LDA run on Ru2GeSi (space group Fm-3m) finished: calculated VBM–CBM gap = 0.00 eV; vs experimental value: RuSi0.5Ge0.5 (alloy, P213): band gap 0.2 eV (electrical transport)
DD-r²SCANH run on BiAlO3 (bismuth aluminum oxide) (space group R-3), on the lattice of BiGaO3 finished: calculated E_g^dir = 5.414 eV
evGW@r²SCAN run on NaAg2YCl6 (sodium silver yttrium chloride) (space group R-3) finished: calculated VBM–CBM gap = 6.36 eV
r²SCAN+rVV10 run on Ni2Te (nickel telluride) (space group Cmcm), +1.5% biaxial strain in the (010) plane, other dimensions held finished: average nearest-neighbor distance ⟨d_NN⟩ = 2.460 angstrom, minimum first-shell coordination distance d_min of Te = 2.460 angstrom, first-shell Te bond distance (max.) = 2.481 angstrom